[PBE] LiGdOS (P4/nmm, no. 129), substitutional Zn on the Li site, under -0.5% of biaxial strain in the (001) plane (on the ordered crystal's own axes), 25% Zn (remark: doubtful): net spin magnetisation per cell = 27.25 μB, highest spin magnetic moment among all atomic sites = 6.665 μB
[PBE] ScYSi2O7 (C2, no. 5): atomic volume = 12.5 Å³ per atom
[PBEsol] LiNbO3-type MgSiO3: lowest optical-branch frequency at the BZ center (negative for an imaginary mode) = 271.7 cm⁻¹, direction-averaged optical dielectric constant = 3.352, polarization-averaged long-wavelength refractive index = 1.831, signed birefringence (nε − nω) = 0.008; vs measured: MgSiO3 (enstatite (orthorhombic), Pbca): size of the birefringence = 0.009; MgSiO3 (Pbca): electronic permittivity = 2.76 (along a, 60 K, polarised infrared reflectance); MgSiO3 (enstatite): refractive index = 1.66 (at 589 nm, single listed value)
[LDA] Hf3Ti2SiC6 (P31m): atomic volume = 12.8 Å³ per atom
[PET-OMat-S (machine-learned potential)] Co-Pt-Cu-Al compound Co2Pt3CuAl6 (Pmm2, no. 25): bulk modulus B0 = 166 GPa
[PBEsol] SiO2 (Pna21), (010) surface, 14.1 Å film: VBM depth below vacuum = 8.02 eV; vs measured: SiO2 (amorphous): ionisation energy = 9.4 eV
[PBE+D3(BJ)] Mo2SSe3 (P3m1, no. 156), neutral Se-site vacancy (site 1 of 3), 24-atom cell: average nearest-neighbor outward relaxation at the defect site = -0.050 angstrom, maximum host-atom displacement Δr_max = 0.063 angstrom
[PBEsol] Cr3Ga (Pm-3n), Ge substituting for Ga, 12.5% Ge: a-axis lattice constant = 4.535 angstrom, doped-site bond distance d_avg, averaged over the 12 nearest neighbours = 2.535 angstrom, per-atom volume change ΔV/V0 = 0.102 %
[rev-vdW-DF2] orthorhombic GeSe, 2D slab, 3 layers: mean nearest-neighbor separation = 2.569 angstrom, distance between the outermost atomic planes = 13.67 angstrom, average layer-to-layer distance = 5.524 angstrom
[PBE+D3(BJ)] BiSb3S3Te3 (Cm, no. 8), neutral Bi on the Te site (5-fold site), 30-atom cell, from the pure elements: energy of formation = 0.64 eV
[PET-MAD-S 1.6 (machine-learned potential)] copper aluminum tungsten oxide CuAlW2O8 (C2/c, no. 15): atomic volume = 10.4 Å³ per atom
[rSCAN] Ni (Fm-3m), (001) surface, 10.4 Å film: near-Fermi-level density of states (DOS, window half-width ≈ 0.2 eV) = 1.228 states/eV per atom, spin polarisation near the Fermi level = -77.80 %, highest spin magnetic moment among all atomic sites = 0.880 μB